Calculated properties

Ag3AsTe2S2 (C2); r2SCAN+rVV10; volume 24.9 Å³ per atom
hafnium zirconium oxide (Hf3ZrO8) (I-42m, tetragonal); r2SCAN meta-GGA; volume 11.1 Å³ per atom
vanadium(III) oxychloride (VOCl) (Pmmn, orthorhombic); r2SCAN+rVV10; volume 16.2 Å³ per atom [measured: volume = 16.44 Å³/atom (diffraction)]
Ca5(BO3)3F (Cm, monoclinic); r2SCAN meta-GGA; volume 12.6 Å³ per atom [measured: volume = 12.59 Å³/atom (diffraction)]
molybdenum cobalt boride (MoCoB) (Pnma, orthorhombic); r2SCAN+rVV10; volume 10.0 Å³ per atom [measured: volume = 10.26 Å³/atom (diffraction)]
NbSb3O7 (C2221, orthorhombic); r2SCAN meta-GGA; volume 14.8 Å³ per atom
Hf3Te2 (I4/mmm); rev-vdW-DF2; volume 24.5 Å³ per atom
CdAu2SnSeS3 (Cm, monoclinic); r2SCAN+rVV10; volume 24.4 Å³ per atom
zirconium monotelluride (ZrTe) (P4/nmm, tetragonal); r2SCAN meta-GGA; volume 26.3 Å³ per atom [measured: ZrTe (P-6m2): volume = 23.68 Å³/atom (diffraction)]
HfZr2N4 (Pnma); HSE06 hybrid DFT; volume 12.2 Å³ per atom
platinum silver fluoride (Pt39Ag26F) (R3, rhombohedral), without spin polarization; r2SCAN meta-GGA; volume 15.9 Å³ per atom
cadmium tin bismuth arsenide (CdSnBiAs) (R3m, rhombohedral); r2SCAN+rVV10; volume 33.0 Å³ per atom
magnesium polonide (MgPo) (F-43m, cubic); r2SCAN+rVV10; volume 36.4 Å³ per atom
Ni2Co(PO4)2 (P21, monoclinic); r2SCAN+U; volume 10.9 Å³ per atom
sodium oxide (Na2O) (Fm-3m, cubic); r2SCAN meta-GGA; volume 13.8 Å³ per atom [measured: volume = 14.25 Å³/atom (diffraction)]
AgInAl4Se8 (F-43m); r2SCAN meta-GGA; volume 22.7 Å³ per atom